How well do first-principles methods describe C7H5N (Pc)?

Volume
- calculated, PET-MAD-S 1.6+D3(BJ) (machine-learned potential): 10.49 Å³/atom
- calculated, rVV10: 10.16 Å³/atom
- calculated, r2SCAN+D3(BJ)-ATM: 10.29 Å³/atom
- calculated, PET-OMAD-S+D3(BJ) (machine-learned potential): 9.72 Å³/atom
- calculated, r2SCAN+D3(BJ): 10.14 Å³/atom
- calculated, HSE06+D3: 10.58 Å³/atom
- calculated, r2SCAN+rVV10: 10.07 Å³/atom
- expt.: 10.72 Å³/atom (135 K, diffraction)